Simulation summary

Task: estimate the r2SCAN+U result for CsMn2F6 [Imma].
Answer: volume 16.6 Å³ per atom

Task: estimate the DFT (r2SCAN) result for TiPd15Sn4 [P4/mmm].
Answer: volume 15.8 Å³ per atom

Task: estimate the r2SCAN+rVV10 result for C6H6LiNO4 [P21/c].
Answer: volume 9.3 Å³ per atom
In the lab, it shows a volume of 9.57 Å³/atom (130 K, diffraction).

Q: What does r2SCAN+rVV10 give for K2Li2SnTe4 [Fmm2]?
A: The volume is 31.2 Å³ per atom.

Q: What does DFT (r2SCAN) give for Ni6BAs2 [P-62m]?
A: The volume is 10.8 Å³ per atom.

Q: What does r2SCAN+rVV10 give for TlSrSbI6 [P312]?
A: The volume is 45.4 Å³ per atom.

Q: What does r2SCAN+rVV10 give for Rb3Na2CuP2 [P63/mmc]?
A: The volume is 29.3 Å³ per atom.

Task: estimate the DFT (r2SCAN) result for BaMg5Ga3 [Cmcm].
Answer: volume 24.4 Å³ per atom